Simulation summary

Q: What does GW (G0W0 from PBE) give for ordered Sn₀.₅Ge₀.₅Se (space group Pmn2₁, #31) ((010)-plane biaxial strain: -1.5%)?
A: The theoretical min. direct gap is 0.971 eV.

Q: What does PBE give for Na2Li2OSe (space group R-3m) (on the lattice of Na2Li2OTe)?
A: The theoretical min. direct gap is 0.970 eV.

Q: What does HSE06@PBE give for nitratine (NaNO₃) (space group R-3c, #167) (under 2 GPa pressure)?
A: The theoretical min. direct gap is 5.522 eV.

Q: What does PBEsol give for the cesium vanadium oxide Cs₃VO₄ (space group I-42m, #121)?
A: The theoretical min. direct gap is 3.337 eV.

Task: estimate the PBE result for ordered Hf₀.₇₅Zr₀.₂₅O₂ (space group Amm2, #38) (+1.5% (001) biaxial strain, out-of-plane dimension fixed).
Answer: theoretical min. direct gap 4.269 eV

Q: What does HSE06 give for Ga₂BN₃ (space group R3, #146)?
A: The theoretical min. direct gap is 3.954 eV.

Q: What does HSE06@PBE give for WMoSeTe₃ (space group P3m1, #156) ((0001)-plane biaxial strain: -2%)?
A: The theoretical min. direct gap is 1.490 eV.

Task: estimate the GW (G0W0 from PBEsol) result for WMoS₃Se (space group P3m1, #156) ((0001)-plane biaxial strain: -3%).
Answer: theoretical min. direct gap 2.056 eV

Q: What does HSE06@PBE give for the magnesium cadmium zinc oxide Mg₂CdZnO₄ (space group Pm, #6) ((001)-plane biaxial strain: -1.6%)?
A: The theoretical min. direct gap is 2.688 eV.

Q: What does PBE0@PBE give for LaLuTaNbO₈ (space group P2, #3) ((010)-plane biaxial strain: -2%)?
A: The theoretical min. direct gap is 6.404 eV.

As measured, BaSrTi2O6 (alloy, Pm-3m) has a smallest direct gap of 3.96 eV (film, optical transmittance).
Task: estimate the PBE0 result for BaSrTi2O6 (space group Pm).
Answer: theoretical min. direct gap 4.872 eV

When Ga2O3 (R-3c) is measured, the smallest direct gap is 5.32 eV (corundum).
Q: What does PBEsol give for α-Ga2O3 (space group R-3c)?
A: The theoretical min. direct gap is 2.965 eV.